First-principles data

trigonal Zn₂Hg₄Se₅Te (P3m1) (+3% biaxial strain parallel to (101̄0)) was studied in Stillinger-Weber (force field) (remark: without LO-TO splitting), where its highest optical phonon frequency at Γ equals 302 1/cm.
Within DFT (r2SCAN), tetragonal BaIn₃Sb (I4mm) is found to have an atomic volume of 32 Å3/atom.
Within PET-OMat-S (machine-learned potential), SrAuCuGe2 (I-4m2) (+0.75% biaxial strain in the (001) plane) is found to have an atomic volume of 21 Å3/atom.
monoclinic CdZn₃Se₂Te₂ (Cm) (+1.2% biaxial strain parallel to (001)) was studied in hybrid DFT (HSE06), where its unit-cell edge length a equals 15.98 Å, its cell parameter along the b axis equals 4.311 Å, its lattice parameter c equals 7.357 Å, its mass density equals 5.382 g/cm³, its ⟨d_NN⟩ equals 2.549 Å and its minimum first-shell distance around Cd equals 2.668 Å.
tetragonal HfZrAg₂Cu₂Al₂ (P4̄m2) was studied in DFT (r2SCAN), where its electrical resistivity at 300 K equals 23 μΩ·cm.
NaSbTe2 (R-3m) was studied in DFT (r2SCAN) (remark: doubtful), where its direction-averaged lattice contribution to the thermal conductivity at 300 K equals 0.991 W/(m·K), its lattice contribution to the thermal conductivity normal to the c axis at 300 K equals 1.160 W/(m·K) and its Tr(κ_L)/3 at 300 K with zero isotopic mass variance equals 0.994 W/(m·K). In the lab, NaSbTe2 (alloy, Fm-3m) shows a thermal conductivity of 0.75 W/(m K) (300 K).
cubic MnFeNiGa (F4̄3m) was studied in hybrid DFT (HSE06) (remark: doubtful: the run may have ended in a false, metastable or unconverged electronic or spin state), where its maximum site-projected spin moment equals 4.023 Bohr magnetons.
Within DFT (PBEsol), tetragonal PdInAgCu (P4mm) is found to have an atomic volume of 16 Å3/atom.
Within MVS, tetragonal AlB₄N₅ (I4̄m2) is found to have an orientationally averaged effective hole mass (harmonic average) of 0.937 m_0.
rhombohedral Al₂AuZn₃ (R3̄m) (constrained to the Mg₂AuZn₃ lattice) was studied in r²SCAN-L, where its electronic density of states near the Fermi level (within about 0.2 eV) equals 0.358 states/eV per atom.
Within DFT (PBEsol), tetragonal Na₂Ca₂SbBi (P4mm) (remark: without LO-TO splitting) is found to have a highest optical phonon frequency at Γ of 206 1/cm.
Within TM, monoclinic ZrRh₅ (P2/m) is found to have an electronic density of states near the Fermi level (within about 0.4 eV) of 1.087 states/eV per atom.